How well do first-principles methods describe GdZn5 (P6/mmm)?

### Lattice constant c
| source | value | notes |
|---|---|---|
| DFT-PBEsol | 4.146 Å | calculated |
| experiment | 4.215 Å | diffraction |

### Volume
| source | value | notes |
|---|---|---|
| DFT-PBEsol | 16.48 Å³/atom | calculated |
| SevenNet-l3i5 (machine-learned potential) | 17.47 Å³/atom | calculated |
| experiment | 17.63 Å³/atom | diffraction |

### Lattice constant a
| source | value | notes |
|---|---|---|
| DFT-PBEsol | 5.248 Å | calculated |
| experiment | 5.383 Å | diffraction |